DFT results

Formula & Space group & System & Theory & Remark & Result & experiment \\
\hline
Ge2NCl & - & two-dimensional (2D) nanosheet, both in-plane lattice constants changed by +1% & PBE & - & strain energy E_s 0.290 meV atom⁻¹; average in-plane stress (tensile positive) 0.385 N/m & - \\
AlGaMgSe4 & I-4, no. 82 & at a pressure of 1 GPa & r²SCAN & - & average volume per atom 25.0 A^3/atom & - \\
Y8O8STe3 & P4/mmm, no. 123 & - & PBEsol & - & a 3.852 Å; c 24.34 Å; crystal density 5.767 g/cm3; mean nearest-neighbor separation 2.441 Å; shortest S nearest-neighbour distance 3.269 Å; maximum first-shell bond length around sulfur 3.989 Å & - \\
ordered In0.75Al0.25P & P3m1, no. 156 & - & RPBE & - & average volume per atom 25.9 A^3/atom & - \\
GaInO3 & Cm, no. 8 & under uniaxial strain of -1.2% in the [010] direction & PBE & - & average volume per atom 12.6 A^3/atom & unstrained GaInO3 (P63/mmc): volume 11.42 Å³/atom (diffraction) \\
AlBN2 & P-6m2, no. 187 & - & PBE+D2 & - & calculated smallest direct gap 2.357 eV & - \\
MoCr3O12 & I4mm, no. 107 & fixed W3MoO12 cell & PBEsol & doubtful & mean nearest-neighbor separation 1.744 Å; mean bond length between the Cr site and its 5 nearest neighbours 1.825 Å & - \\
FeNiP & Pm & -2% biaxial strain in the (010) plane & PBEsol & - & largest atomic spin magnetic moment 2.018 μ_B & - \\
In2BiBr & P-6m2 & - & MS2 & doubtful: it includes the strain energy of another functional's geometry & ΔH_f -0.15 eV per atom & - \\
PtZrGeSi & Pm, no. 6 & - & PBEsol & - & average volume per atom 16.9 A^3/atom & - \\
ScBN2 & P4/mmm, no. 123 & - & PBE & - & crystal density 3.695 g/cm3; mean nearest-neighbor separation 2.109 Å; a 2.982 Å; c 4.233 Å; mean bond length between the B site and its 6 nearest neighbours 2.111 Å & - \\
MoTiSeS & P3m1, no. 156 & under uniaxial strain of -0.75% in the [11-20] direction & PET-OMAD-S (machine-learned potential) & - & strain energy E_s 0.490 meV atom⁻¹; axial stress under uniaxial loading (tensile positive) -1.405 GPa & - \\
Cu2ScGaO4 & P-3m1 & at 3 GPa & PBEsol & - & average volume per atom 11.6 A^3/atom & - \\
Al2LuYO6 & P-3m1, no. 164 & - & PBE & - & harmonic mean of the directional hole effective masses 1.204 m0 & - \\
VNb2Ge2 & P4/mbm, no. 127 & - & PBE & - & net magnetic moment μ 0.07 Bohr magnetons per atom & - \\
Al4Ru3 & Cm, no. 8 & - & PBE & - & electronic density of states near the Fermi level (within about 0.2 eV) 0.561 states/eV per atom & - \\